Calculated properties

## rhombohedral CaCdO2 (space group R-3m)
mTASK results
computed min. direct gap: 3.999 eV
lab value: Cd0.5Ca0.5O (alloy, Fm-3m): optical gap = 2.83 eV

## triclinic NaS (space group P-1), at the lattice parameters of NaSe
HSE06 results
computed min. direct gap: 2.817 eV

## tetragonal ordered Rb2Se0.5Te0.5 (space group P4/mmm), at the lattice parameters of K4SeTe
HSE06 results
computed min. direct gap: 2.883 eV

## tetragonal SSe3Sn5Te (space group I4mm), at the lattice parameters of Pb5SSe3Te
HISS results
computed min. direct gap: 0.552 eV

## orthorhombic AlAs3GaIn (space group Imm2)
HSE06 results
computed min. direct gap: 1.320 eV

## tetragonal S2SeTeZn4 (space group I-4), (100) in-plane biaxial strain of -2%
HISS results
computed min. direct gap: 2.996 eV

## triclinic AsSScSe3 (space group P1)
evGW0@r²SCAN results
computed min. direct gap: 1.616 eV

## monoclinic GeHfN4Sn2 (space group Cm), +3% [010] uniaxial strain
RS-DDH results
computed min. direct gap: 2.338 eV

## HfZr2TiO8 (space group I-42m)
HSE06 results
computed min. direct gap: 5.397 eV

## tetragonal Mg2NaP2Rb (space group P4mm)
PBEsol results
computed min. direct gap: 1.286 eV

## hexagonal GeLiN (space group P6_3mc)
r²SCAN+D3(BJ) results
computed min. direct gap: 2.812 eV

## monoclinic KRbS5 (space group Cm), P = 3 GPa
HSE06 results
computed min. direct gap: 2.374 eV